Simulation summary

DFT-PBE predicts that CdBe3Te4 in I-42m has an atomic volume of 25.6 Å3/atom. DFT-PBE gives Eu3Pt7B2 in R-3m an atomic volume of 17.3 Å3/atom. In the lab, it shows a volume of 16.95 Å³/atom (293 K, diffraction). DFT-PBE predicts that CaSO4 in Cmcm has an atomic volume of 14.5 Å3/atom. In experiments on CaSO4 (Cmcm), the volume is 12.63 Å³/atom (diffraction). DFT-PBE predicts that SrPdSi3 in I4mm has an atomic volume of 18.9 Å3/atom.